First-principles data

## Pb6S3SeTe2 (space group No. 12)
PBE results
mean atomic volume: 30.2 Å3/atom

## Ru3Rh (space group Pmm2)
PET-OMat-S (machine-learned potential) results
mean atomic volume: 13.8 Å3/atom

## Ta2O5 (space group No. 25), [001] axis strained uniaxially by +0.5%
r2SCAN results
mean atomic volume: 12.5 Å3/atom
lab value: unstrained Ta2O5 (Pmmm): volume = 12.73 Å³/atom (diffraction)

## Sr2CaZr2O7 (space group No. 107)
PBE results
mean atomic volume: 15.0 Å3/atom

## ZrNbCN (space group No. 123)
PET-OMat-S (machine-learned potential) results
mean atomic volume: 11.9 Å3/atom

## Sc2HfSiO7 (space group Cm)
PBEsol results
mean atomic volume: 12.9 Å3/atom

## BaHg (space group No. 221)
r2SCAN results
mean atomic volume: 35.9 Å3/atom

## Fe3Co2Pt (space group P4/mmm), -2.25% biaxial strain in the (001) plane
MACE-MPA-0 (machine-learned potential) results
mean atomic volume: 12.4 Å3/atom

## PtAgCuAl (space group No. 216)
SevenNet-0 (machine-learned potential) results
mean atomic volume: 15.0 Å3/atom

## cubic perovskite SrZrO3
PET-MAD-S 1.6 (machine-learned potential) results
mean atomic volume: 14.2 Å3/atom
lab value: SrZrO3 (Pnma): volume = 13.79 Å³/atom (diffraction)

## D019 YAl3 (space group No. 194), under biaxial strain of -2.4% in the (0001) plane
LDA results
mean atomic volume: 18.0 Å3/atom

## InAl2As3 (space group No. 156)
PBE+D3 results
mean atomic volume: 24.9 Å3/atom

## Sn7Si (space group No. 156)
MACE-MPA-0+D3(BJ) (machine-learned potential) results
mean atomic volume: 32.2 Å3/atom

## TaNbCo6 (space group P4/mmm), -0.8% biaxial strain in the (001) plane
MACE-MPA-0 (machine-learned potential) results
mean atomic volume: 12.1 Å3/atom

## Al4HfZrC5 (space group No. 160)
PBEsol results
mean atomic volume: 11.8 Å3/atom

## MoPt2Si3 (space group No. 26), [100] axis strained uniaxially by +3%
PET-OMat-S (machine-learned potential) results
mean atomic volume: 15.1 Å3/atom
lab value: unstrained MoPt2Si3 (Pmc21): volume = 14.57 Å³/atom (293 K, diffraction)

## Sn3Ge7 (space group R3m), +0.75% biaxial strain in the (0001) plane
PBE results
mean atomic volume: 27.9 Å3/atom

## HfSn3S8 (space group No. 10), under biaxial strain of +0.5% in the (001) plane
PBE+D3(BJ) results
mean atomic volume: 22.5 Å3/atom

## VNbCN (space group No. 123), under biaxial strain of -1.2% in the (001) plane
PET-OMAD-S (machine-learned potential) results
mean atomic volume: 9.6 Å3/atom

## HfZrNb2N4 (space group No. 10), under biaxial strain of -0.8% in the (001) plane
PET-OMat-S (machine-learned potential) results
mean atomic volume: 11.4 Å3/atom

## M'-LuTaO4 (space group P2/c), +1% uniaxial strain along [010]
r2SCAN results
mean atomic volume: 12.0 Å3/atom
lab value: unstrained LuTaO4 (P2/c): volume = 11.92 Å³/atom (diffraction)

## GeSnSSe (space group No. 123)
MACE-MPA-0 (machine-learned potential) results
mean atomic volume: 24.0 Å3/atom

## In2Ga2N3As (space group No. 25), under biaxial strain of +0.5% in the (100) plane
MACE-MPA-0 (machine-learned potential) results
mean atomic volume: 16.4 Å3/atom

## LaScTa2O8 (space group No. 8), [001] axis strained uniaxially by -1.5%
PBEsol results
mean atomic volume: 13.2 Å3/atom